Computed values

L11 CuNi, -2% biaxial strain in the (0001) plane | PBEsol | mean Fermi velocity ⟨v_F⟩ 3.774 10⁵ m/s | maximum atom-resolved spin moment 0.086 μ_B | mean in-plane stress σ_∥ (positive = tensile) -9.252 GPa
MoTiN2 (P-3m1) | PBEsol | mean Fermi velocity ⟨v_F⟩ 3.854 10⁵ m/s
B2 ZrRu (Pm-3m) | PBEsol (remark: doubtful) | mean Fermi velocity ⟨v_F⟩ 6.330 10⁵ m/s
AuGaSe2 (P3m1), on the lattice of AuScSe2 | LDA (remark: doubtful) | mean Fermi velocity ⟨v_F⟩ 3.598 10⁵ m/s
NiFe2Co (Pmm2), on the lattice of CoPd2Ni | PBE (remark: doubtful) | mean Fermi velocity ⟨v_F⟩ 2.041 10⁵ m/s
alpha′-InAg3 (Pm-3m) | r2SCAN | mean Fermi velocity ⟨v_F⟩ 12.66 10⁵ m/s | shear modulus (VRH average) 22.68 GPa | Hill-averaged Young's modulus 62.81 GPa | elastic tensor component C11 103.1 GPa | elastic tensor component C12 84.50 GPa | elastic tensor component C44 40.52 GPa [experiment: InAg3 (alloy, P63/mmc): Young's modulus 82.3 GPa (303 K, nanoindentation)]
Zn2GaNi (P4/mmm), +1% biaxial strain in the (001) plane | PBE (remark: doubtful) | mean Fermi velocity ⟨v_F⟩ 6.937 10⁵ m/s | strain energy 0.707 meV atom⁻¹
ThSi2 (I4/mmm) | r2SCAN+SOC | mean Fermi velocity ⟨v_F⟩ 6.109 10⁵ m/s | energy per atom referenced to the I41/amd structure 377.2 meV atom⁻¹
CuNaF2 (P4/mmm) | optB88-vdW | mean Fermi velocity ⟨v_F⟩ 1.823 10⁵ m/s
LiIr (P-6m2) | r2SCAN (remark: doubtful) | mean Fermi velocity ⟨v_F⟩ 3.992 10⁵ m/s
AlPN2 (P-6m2) | PBEsol+D3(BJ) (remark: doubtful) | mean Fermi velocity ⟨v_F⟩ 4.854 10⁵ m/s
MoCo (Pm-3m), on the lattice of WMo | optB88-vdW (remark: doubtful) | mean Fermi velocity ⟨v_F⟩ 3.241 10⁵ m/s
ZrN (P63/mmc), +2.25% biaxial strain in the (10-10) plane | r2SCAN (remark: doubtful) | mean Fermi velocity ⟨v_F⟩ 4.549 10⁵ m/s
Zn2SbBr (P3m1) | PBE+D3(BJ) (remark: doubtful) | mean Fermi velocity ⟨v_F⟩ 3.815 10⁵ m/s
BiI (P63/mmc) | r2SCAN+D3(BJ) | mean Fermi velocity ⟨v_F⟩ 4.652 10⁵ m/s | energy per atom referenced to the C2/m structure 884.0 meV atom⁻¹
TiS (P-6m2) | PBEsol | mean Fermi velocity ⟨v_F⟩ 2.222 10⁵ m/s
SnAuInLi (F-43m) | PBEsol (remark: doubtful) | mean Fermi velocity ⟨v_F⟩ 8.751 10⁵ m/s
CdSnS2 (P4/mmm) | r2SCAN (remark: doubtful) | mean Fermi velocity ⟨v_F⟩ 6.912 10⁵ m/s
CsCl-type AlIr | WC | mean Fermi velocity ⟨v_F⟩ 3.902 10⁵ m/s
hcp La | TPSS (remark: doubtful) | mean Fermi velocity ⟨v_F⟩ 3.207 10⁵ m/s
half-Heusler CoNbSb (F-43m), +2.4% biaxial strain in the (001) plane | vdW-DF2 | mean Fermi velocity ⟨v_F⟩ 1.605 10⁵ m/s | strain energy 14.54 meV atom⁻¹ | mean in-plane stress σ_∥ (positive = tensile) 4.448 GPa
SnInAg2 (P-6m2), +0.75% uniaxial strain along [0001] | PBE (remark: doubtful) | mean Fermi velocity ⟨v_F⟩ 9.337 10⁵ m/s
AuPt3 (Pm-3m), on the lattice of Fe3Au | WC | mean Fermi velocity ⟨v_F⟩ 4.845 10⁵ m/s
GaInNAs (P3m1) | PBEsol (remark: doubtful) | mean Fermi velocity ⟨v_F⟩ 4.534 10⁵ m/s
L12 PtNi3 (Pm-3m) | PBEsol (remark: doubtful) | mean Fermi velocity ⟨v_F⟩ 2.438 10⁵ m/s
FePt (P-6m2) | PBEsol | mean Fermi velocity ⟨v_F⟩ 4.096 10⁵ m/s | spin polarization P close to the Fermi level -48.47 % | maximum atom-resolved spin moment 2.812 μ_B [experiment: FePt (chemically ordered): ordered moment 2.8 μB (for Fe, neutron diffraction)]
ZnAuNiPt (F-43m) | PBE | mean Fermi velocity ⟨v_F⟩ 4.685 10⁵ m/s
NiAs-type MoN (P63/mmc) | LDA (remark: doubtful) | mean Fermi velocity ⟨v_F⟩ 3.769 10⁵ m/s
ordered CdS0.5Se0.5 (R-3m) | LDA | mean Fermi velocity ⟨v_F⟩ 3.723 10⁵ m/s
WZrN2 (P-3m1) | WC (remark: doubtful) | mean Fermi velocity ⟨v_F⟩ 3.621 10⁵ m/s
ErLiSe2 (R-3m) | PBEsol | mean Fermi velocity ⟨v_F⟩ 0.885 10⁵ m/s | maximum atom-resolved spin moment 2.722 μ_B
Sn3Y (Fm-3m), at 3 GPa | LDA (remark: doubtful) | mean Fermi velocity ⟨v_F⟩ 6.073 10⁵ m/s